Computed values

GGA-PBEsol predicts that MoGeSi in Cmmm has a density of states within about 0.2 eV of the Fermi level of 0.150 states/eV per atom. SevenNet-0 (machine-learned potential) predicts that a sheet of NbWS4 in Pmma (1 layer) (remark: doubtful: it includes the strain energy of another functional's geometry) has an energy of formation of -0.94 eV/atom. PET-MAD-S 1.6+D3(BJ) (machine-learned potential) gives S-site P in GeSSe in P3m1, No. 156 (1-in-9 replacement) (remark: doubtful: it relaxed to a cell whose proportions differ from the given one's by over 8%) a substitution energy of 1.75 eV. SCAN predicts that PtPdNi₂Si₂Ge₂ in Pm, No. 6 (remark: doubtful: it includes the strain energy of another functional's geometry) has an energy of mixing from PtPdNi2Si4 and PtPdNi2Ge4 in the Pm structure of 24.71 meV/atom. GGA-PBE predicts that a (001)-oriented film of OsSe₂ (thickness of about 9 Å, with substitution of the outermost Se by S) has an electron affinity of 4.64 eV. GGA-PBE predicts that the (11-20) In₂GaSbAs₂ surface in P3m1, No. 156 (film thickness 6.6 Å) has an ionization energy of 4.82 eV. GGA-PBEsol gives the (11-20) TiNbAlC surface in P-3m1, No. 164 (film thickness 7.7 Å) a theoretical band gap of 0.00 eV. r2SCAN+rVV10 gives a neutral missing Na atom in Na₂ThF₆ in P-62m, No. 189 (27-atom supercell, elemental reference states) (remark: doubtful: it includes the strain energy of another functional's geometry) a defect formation energy of 7.30 eV. PBE+D3(BJ) gives Ge substituting for Ga (site 1 of 2) in AlInGa2S6 in R3 (1 in 6) (remark: doubtful: the moment doesn't fit the electron count, so bands are partly filled on this k-mesh) a net spin moment of the cell of 0.875 μB and a largest spin moment on one atom of 0.128 μB. r²SCAN predicts that In-site Zn (site 2 of 3) in a sheet of In₅GaS₆ (1-in-15 replacement) has a substitution energy of 1.12 eV. GGA-PBEsol predicts that the (110) GaAlP₂ surface in Pmc2₁, No. 26 (film thickness 10.0 Å) has an ionization energy of 5.48 eV. PET-OMat-S+D3(BJ) (machine-learned potential) predicts that Hf2ZrS4Se2 in Cm has a shear modulus (Hill average) of 27.07 GPa, a Young's modulus (Hill average) of 65.75 GPa, a highest zone-centre vibration of the computed cell of 321.1 cm⁻¹ and an energy of mixing from Hf3S4Se2 and Zr3S4Se2 in the C2/m structure of 1.646 meV/atom. SevenNet-l3i5+D3(BJ) (machine-learned potential) gives alpha-Si₃N₄ an energy of formation of -1.25 eV/atom. As measured, Si3N4 (P31c) has a formation enthalpy of -828.7 kJ/mol (powder, 298.15 K, fluorine combustion calorimetry). PBE+D2 gives fcc Pd a density of states within about 0.2 eV of the Fermi level of 2.123 states/eV per atom and a mean Fermi velocity of 2.930 10⁵ m/s. GGA-PBEsol gives rock-salt HgS in Fm-3m, No. 225 a volume of 20.4 Å³/atom. Measurements on HgS (F-43m) find a volume of 25.05 Å³/atom (diffraction). GGA-PBEsol predicts that a neutral interstitial H atom in Ba₂GaTaO₆ in P4/mmm, No. 123 (30-atom simulation cell) has a largest shift of a host atom of 0.270 Å.